Crystal  Symmetry  System  Functional  Result  expt.
PtPdTe<sub>4</sub>  P2<sub>1</sub>/c, No. 14  (001) surface, 13.3 Å film  r2SCAN  electron work function 4.64 eV  -
Zr2O2TeS  P21  N substituting for S, 1 in 4  PET-OMat-S+D3(BJ) (machine-learned potential)  substitutional energy 1.83 eV  -
β-Y<sub>2</sub>Si<sub>2</sub>O<sub>7</sub>  C2/m, No. 12  -  PBEsol  atomic volume 13.0 Å³/atom  volume = 12.91 Å³/atom (100 K, diffraction)
rock-salt MgS  Fm-3m  -  PBE  atomic volume 18.2 Å³/atom  volume = 17.61 Å³/atom (diffraction)